Formula; Symmetry; Method; Calculated E_gap [eV]; experiment
α-NaOH; -; DFT-HSE06; 4.70; -
rhombohedral Ba2NI; R-3m; G0W0 with spin-orbit coupling; 2.07; -
pirquitasite (SnZnAg2S4); I-4; DFT-HSE06; 1.64; -
orthorhombic Ba2NaH2I3; Imm2; DFT-r2SCAN; 3.36; -
WZ InP; -; HSE06+D3; 1.66; InP (P63mc): band gap 1.42 eV (nanostructure, 300 K, photoluminescence)
orthorhombic CuNa2P; Cmcm; optB86b-vdW; 0.67; -
orthorhombic ZrK2S3; Cmc2_1; DFT-HSE06; 2.72; -
monoclinic AgBa2F7; C2/m; r²SCAN+rVV10; 1.14; -
orthorhombic CuCa3Na2Sb3; Amm2; DFT-HSE06; 1.22; -
tetragonal Sc2BC2; I4/mmm; DFT-r2SCAN; 0.00; -
tetragonal Al2CdTe4; I-42m; DD-r²SCANH with spin-orbit coupling; 2.25; -
hexagonal CuRbSe; P6_3/mmc; DFT-HSE06; 1.23; -
rhombohedral NaTaB2O6; R-3; DD-r²SCANH with spin-orbit coupling; 7.37; -
Bi2CdPdO6; R3; vdW-DF3-opt2; 0.62; -
scheelite-type LuAsO4; -; an optimally tuned hybrid with spin-orbit coupling; 6.93; -
trigonal In4Ca5Li6Cl20; P-3; DFT-HSE06; 4.64; -